DFT results

1. Ga2AlBP4 (Amm2), under uniaxial strain of -4.5% in the [010] direction, other dimensions fixed: r2SCAN (remark: without LO-TO splitting) top optical phonon 671 cm-1
2. alpha-WSnO4: r2SCAN (remark: without LO-TO splitting) top optical phonon 975 cm-1; vs experimental value: highest zone-centre phonon = 778 cm⁻¹ (powder, micro-Raman spectroscopy)
3. MgGa2Te4 (P-42m): HSE06 (remark: without LO-TO splitting) top optical phonon 266 cm-1
4. Mg3Cd2HgSe6 (P3m1): PET-MAD-S 1.6 (machine-learned potential) (remark: without LO-TO splitting) top optical phonon 319 cm-1
5. GeSi5 (I-4m2), at 3 GPa: PBEsol (remark: without LO-TO splitting) top optical phonon 513 cm-1
6. Sn2SSe2Te (P3m1): r2SCAN+rVV10 (remark: without LO-TO splitting) top optical phonon 303 cm-1
7. antifluorite Ca2Sn: PET-OMAD-S (machine-learned potential) (remark: without LO-TO splitting) top optical phonon 164 cm-1
8. TiPd2 (I4/mmm), +3% uniaxial strain parallel to [100]: PBEsol (remark: without LO-TO splitting) top optical phonon 213 cm-1
9. In5AlN5As (P3m1): PBEsol (remark: without LO-TO splitting) top optical phonon 693 cm-1
10. Pb4Se3Te (R3m): PBEsol (remark: without LO-TO splitting) top optical phonon 161 cm-1
11. Hg2Zn2Se3Te (C2): r2SCAN (remark: without LO-TO splitting) top optical phonon 210 cm-1
12. tetragonal LaSeF: PET-MAD-S 1.6 (machine-learned potential) (remark: without LO-TO splitting) top optical phonon 284 cm-1